DFT results

formula, symmetry, method, remark, formation energy [eV per atom], expt.
HfPdAg, I4mm, WC, -, -0.51, -
Cs2 Ir1 K1 O6, Fm-3m, GGA-PBEsol, -, -1.11, -
Fe1 La1 O3, R-3c, HSE06 hybrid DFT, doubtful: it includes the strain energy of another functional's geometry, -2.65, "Fe1 La1 O3 (Pnma): formation enthalpy -1351 kJ/mol, or -2.801 eV/atom (compiled experimental thermochemistry)"
Al1 Cr1 Fe2, F-43m, DFT-LDA, doubtful, -0.07, -
Hf3Pt, Pm-3n, DFT-LDA, -, -0.59, -
Ca2 Fe1 O6 Ta1, P4/mmm, mBEEF, -, -2.80, -
Nb3 S5 Te1, P31m, DFT-LDA, doubtful: it includes the strain energy of another functional's geometry, -1.07, -
BiNbO4, Cmcm, GGA-PBEsol, -, -2.08, -
Ag4 Cd2 Ge1 Se4 Si1 Te4, C2, MACE-MPA-0 (machine-learned potential), -, -0.27, -
Nb4 V9, R-3m, PET-OMat-S (machine-learned potential), -, 0.00, -
Ag1 O2 Sr1, Cmmm, vdW-DF-cx, doubtful: it includes the strain energy of another functional's geometry, -1.68, -
CuBiSb, I4mm, HSE06+D3(BJ), doubtful: it includes the strain energy of another functional's geometry, 0.20, -
Mg3 Se2 Te2 Zn1, Pmm2, r2SCAN meta-GGA, -, -1.09, -
Hf1 N4 Ti1 Zr2, C2, HSE06 hybrid DFT, doubtful: it includes the strain energy of another functional's geometry, -1.79, -
β1-K2UF6, -, GGA-PBEsol, -, -3.26, -
NbMnPt4Al2, P4/mmm, PET-OMat-S (machine-learned potential), not the ground state, -0.68, -
N4 Rb2 Ti1 W1, I-4, GGA-PBEsol, -, -0.86, -
As1 Be1 Cs4 P1, R3m, PET-OMAD-S (machine-learned potential), -, -0.38, -
Al1 C3 Ge2 N1 Si1, Pm, DFT-LDA, doubtful: it includes the strain energy of another functional's geometry, -0.21, -
Mg2Zn3SeSTe3, C2221, PET-OMAD-S+D3(BJ) (machine-learned potential), -, -0.61, -
Hg3 Se3 Te4 Zn4, R3m, GGA-PBEsol, -, -0.31, -
La2 Ni3 Sb4 Zn1, P-4m2, r2SCAN meta-GGA, -, -0.69, -
Cu1 F1 Pb1 Se1, P4/nmm, GGA-PBEsol, -, -1.02, -
Cd1 Se1 Sn1 Te1, R3m, r2SCAN+rVV10, -, -0.44, -
Ag2 Bi1 In3, Fmm2, BEEF-vdW, -, 0.01, -
Bi4 P3 Se1, Pm, DFT-LDA, -, 0.06, -
CsAlSe3, Cc, PET-OMAD-S (machine-learned potential), -, -0.90, -
WCo2, C2/m, r2SCAN+rVV10, -, 0.21, -
Ge1 Mn1 Ni1, P63/mmc, r2SCAN meta-GGA, doubtful, -0.30, -
Co5PbGe, P4/mmm, HSE06 hybrid DFT, doubtful: the cell isn't fully relaxed, 0.17, -
Al5 Pt2 Ti3, P4/mmm, mBEEF, doubtful: it includes the strain energy of another functional's geometry, -0.75, -
Bi1 In1 Te2, C2/c, MACE-MPA-0 (machine-learned potential), -, -0.08, -